crystal	symmetry	system	experiment	theory	remark	result
InGaAs2	P3m1	-	Ga0.5In0.5As (alloy): band gap = 0.8 eV (polycrystal, 100 K, direct, n = 5e16 to 2.5e18 cm-3, photoconductivity)	HSE06	-	calculated band gap 0.4 eV
CuZnInSb₂	No. 47	at 6 GPa	-	r²SCAN	-	volume 21 Å3/atom
Ga₆P₄SbAs	No. 8	-	-	r²SCAN	-	minimum optical phonon frequency ω_min at the Γ point (imaginary modes negative) 69.94 cm-1
kesterite Cu₂ZnSnSe₄	No. 82	-1.5% biaxial strain in the (001) plane	unstrained Cu2ZnSnSe4 (I-42m): volume = 22.93 Å³/atom (diffraction)	SevenNet-0 (machine-learned potential)	-	volume 24 Å3/atom
RuIr₄Co₃	No. 3	+2.25% shear strain between [001] and [010]	-	PBE	-	calculated band gap 0.0 eV
Ti2Pt2GeSi	P-4m2	+0.75% biaxial strain in the (001) plane	-	PBEsol	doubtful	static k value 24
TiSiC₂	No. 156	+2% biaxial strain in the (0001) plane	-	GW (G₀W₀@PBEsol)	-	calculated E_g^dir 1.836 eV
Zr₂CN	No. 166	-	-	PBE	-	lattice parameter along the a axis 3.292 angstrom; length of lattice vector c 16.13 angstrom; crystal density 6.860 g/cm³; mean nearest-neighbour distance 2.324 angstrom
Cd₂B₂O₅	No. 2	-	volume = 11.68 Å³/atom (293 K, diffraction)	PBE	-	volume 12 Å3/atom
PtNiGeSi	No. 6	-	-	SevenNet-0 (machine-learned potential)	-	volume 15 Å3/atom
LaSbSc₂O₆	No. 155	at 12 GPa	-	PBEsol	-	calculated band gap 1.0 eV
TiTaO₄	No. 119	-	-	PBE	-	crystal density 6.388 g/cm³; mean nearest-neighbour distance 2.004 angstrom; lattice parameter along the a axis 3.923 angstrom; length of lattice vector c 9.889 angstrom; average nearest-neighbor distance at the 6-coordinate Ta site 2.001 angstrom
Cr3TaCN3	P3m1	+1.6% uniaxial strain along [0001]	-	r²SCAN	-	volume 9 Å3/atom
Sn₃S₂Se₄	No. 12	C2/m order with 44% unlike pairs	-	LDA	doubtful: it includes the strain energy of another functional's geometry	ΔE relative to the C2/m ordered structure (56% unlike pairs) -0.668 meV per atom
HfGeSi2O8	Imm2	at 20 GPa	-	vdW-DF-cx	-	average electron effective mass 0.52 m_e
AgInCl₄	No. 12	-	-	r²SCAN	doubtful: it includes the strain energy of another functional's geometry	formation enthalpy -1.1 eV atom⁻¹
Ba₈As₄OH₂	No. 139	-	-	PBEsol	-	hole effective mass (harmonic mean over directions) 0.311 m_e; VRH shear modulus G 20.13 GPa; modulus of elasticity (Hill average) 51.64 GPa; c11 75.07 GPa; c12 23.36 GPa
VReIr6	P-6m2	+0.75% biaxial strain in the (10-10) plane	-	PET-OMat-S (machine-learned potential)	-	strain energy per atom 3.641 meV per atom; average in-plane normal stress (+ tensile, − compressive) 5.297 GPa
WO₃	No. 113	+1% biaxial strain in the (001) plane	unstrained WO3 (P21/c): volume = 13.22 Å³/atom (diffraction)	PET-OMat-S (machine-learned potential)	doubtful	volume 15 Å3/atom
GeSnO₃	No. 38	-	-	HSEsol	-	calculated band gap 2.0 eV
B₂NP	No. 160	-2% biaxial strain in the (0001) plane	-	LDA	without LO-TO splitting	highest-frequency Γ mode without LO–TO splitting 1006 cm-1
rock salt GaN	No. 225	-	GaN (P63mc): band gap = 3.39 eV (300 K)	HSE06@PBE	-	calculated band gap 1.4 eV
BaAg₂GeS₄	No. 121	+3% biaxial strain in the (001) plane	-	LAK	-	hole effective mass (harmonic mean over directions) 0.586 m_e; strain energy per atom 10.75 meV per atom; average in-plane normal stress (+ tensile, − compressive) 2.294 GPa
Sc₃GaO₆	No. 146	+3% biaxial strain in the (11-20) plane, other dimensions held	-	PET-MAD-S 1.6 (machine-learned potential)	-	strain energy per atom 24.76 meV per atom; average in-plane normal stress (+ tensile, − compressive) 11.07 GPa